KHgF3 (R3c) by r2SCAN => net spin moment 0.00 μ_B/atom
trigonal TaWC (P3m1, #156) by PBE => enthalpy of formation -0.33 eV atom⁻¹
tetragonal potassium tetrafluoroaurate (P4/mcc, #124) by r2SCAN => enthalpy of formation -1.92 eV atom⁻¹
tetragonal Mg3Ag2H2 (I4/mmm, #139) by r2SCAN => net spin moment 0.00 μ_B/atom
tetragonal Cu2VO4 (I4_1/amd, #141) by r2SCAN => mean atomic volume 11.2 Å^3/atom
NaFeF4 (P21212) by r2SCAN+U => largest atom-resolved magnetic moment 4.03 μB, magnetisation μ_0M 0.00 T, min(E_non-FM) − E_FM -52 meV per magnetic atom
cubic GdPd3S4 (Pm-3n, #223) by r2SCAN => enthalpy of formation -1.05 eV atom⁻¹
L21 LuCu2In by r2SCAN => mean atomic volume 17.1 Å^3/atom; vs measured: volume 17.24 Å³/atom (diffraction)
tetragonal YBiV2O8 (I-4m2, #119) by r2SCAN => calculated smallest direct band-gap energy E_g,dir 3.40 eV; vs measured: Bi0.5Y0.5VO4 (alloy, I41/amd): band gap 2.7 eV (diffuse reflectance onset)
monoclinic LaNiO2 (C2/m, #12) by r2SCAN+U => largest atom-resolved magnetic moment 0.92 μB, magnetisation μ_0M 0.00 T, min(E_non-FM) − E_FM -2.6 meV per magnetic atom
YMnPt (P4/nmm) by r2SCAN => net spin moment 0.00 μ_B/atom
tetragonal LiMnAs (P4/nmm, #129) by r2SCAN => net spin moment 0.00 μ_B/atom
tetragonal KBiTi2O6 (P4mm, #99) by DD-r2SCANH with spin-orbit coupling => DD-r²SCANH direct–fundamental gap difference E_g,dir − E_g 0.40 eV
tetragonal V5C2N3 (I4/mmm, #139), no spin by r2SCAN => modulus of rigidity (G) 200 GPa, elastic modulus (E) 496 GPa
CsLaO2 (P-3m1) by r2SCAN+rVV10 => modulus of rigidity (G) 11 GPa, elastic modulus (E) 29 GPa
rhombohedral Ca4MnO5 (R-3m, #166) by r2SCAN+U => density 3.72 g cm⁻³, decomposition energy ΔE_d (compound minus competing phases) 15 meV/atom
trigonal Ta2BS2 (P-3m1, #164) by r2SCAN+rVV10 => net spin moment 0.00 μ_B/atom
monoclinic CaSi2CN2 (P2_1, #4) by r2SCAN => B_0 194 GPa
cubic Ba2CrNpO6 (Fm-3m, #225) by r2SCAN+U => density 7.67 g cm⁻³
BaBeSiO4 (P63) by r2SCAN => density 4.36 g cm⁻³, decomposition energy ΔE_d (compound minus competing phases) -15 meV/atom, E_coh 6.31 eV atom⁻¹
monoclinic LiOH·3H2O (Pm, #6) by r2SCAN+D4 => mean atomic volume 6.5 Å^3/atom
monoclinic Lu2Y6Ge3I8 (P2/m, #10) by r2SCAN+rVV10 => mean atomic volume 32.7 Å^3/atom
orthorhombic RbNaGa2Te4 (C222, #21) by HSEsol => net spin moment 0.00 μ_B/atom
tetragonal copper thiophosphate (I-42m, #121) by r2SCAN+rVV10 => enthalpy of formation -0.37 eV atom⁻¹
triclinic La2Lu2Hf3O12 (P-1, #2) by PBE => calculated energy band gap 4.21 eV
OsBi2Sb2Br2 (I4/m) by PBE => mean atomic volume 35.3 Å^3/atom
cubic Li2AgAl (F-43m, #216) by r2SCAN => density 4.00 g cm⁻³, decomposition energy ΔE_d (compound minus competing phases) -11 meV/atom, E_coh 2.63 eV atom⁻¹, electronic density of states at the Fermi level N(E_F) 0.31 per eV per atom
maricite NaNiPO4 (Pnma), element: Na by r2SCAN => energy above hull (E_hull) of the Na-free host framework 54 meV/atom
β-magnesium pyrophosphate by HSE06 => mean atomic volume 10.7 Å^3/atom; vs measured: volume 10.69 Å³/atom (diffraction)
MgTi2Pd2 (I4/mmm) by r2SCAN => net spin moment 0.00 μ_B/atom
double perovskite Sr2ScSbO6 (P2_1/c, #14) by r2SCAN => density 5.58 g cm⁻³, decomposition energy ΔE_d (compound minus competing phases) -106 meV/atom, E_coh 5.69 eV atom⁻¹; vs measured: Sr2ScSbO6 (tetragonal): density 5.49 g/cm³
orthorhombic perovskite rubidium niobate by r2SCAN => calculated energy band gap 2.81 eV